Simulation summary

formula	symmetry	system	method	remark	result	experimental value
zinc-blende indium(III) antimonide	F4̄3m	(110) slab, 13.8 Å thick	PBEsol	-	electron affinity 4.00 eV	electron affinity = 4.59 eV (single crystal, (110) face, photoelectric threshold minus gap)
orthorhombic K₃AuGe₄	Pmmn	-	PBEsol	-	volume 29.7 Å^3/atom	volume = 30.13 Å³/atom (diffraction)
rock-salt tin(II) telluride	Fm3̄m	(001) slab, 15.7 Å thick	HSE06	doubtful: the k-points may have missed a band edge, or a crossing of bands	theoretical Eg 0.54 eV	bulk SnTe (NaCl type, Fm-3m): band gap = 0.18 eV (300 K)
21R-silicon carbide	-	Ga_Si (site 1 of 7), 14.3% Ga doping	PBEsol	-	a-axis lattice constant 3.089 Å; c-axis lattice parameter 53.95 Å; ⟨d⟩ from the doped site to its 4 NNs 2.001 Å; volumetric strain based on volume per atom 2.519 %	-
trigonal Cu₂InScO₄	P3̄m1	(112̄0) slab, 4.9 Å thick	LDA	-	ionization potential (IP) 4.70 eV	-
trigonal Ni₂Ga₃	P3̄m1	(0001) slab, 4.9 Å thick	PBE	-	work function φ 4.60 eV	-
ZnSe	-	(110) film, about 12 Å thick, with O for the outermost Se	PBEsol	-	ionization potential (IP) 5.21 eV	-
trigonal GaAlAsSb	P3m1	(112̄0) slab, 4.2 Å thick	PBE	-	ionization potential (IP) 5.38 eV	-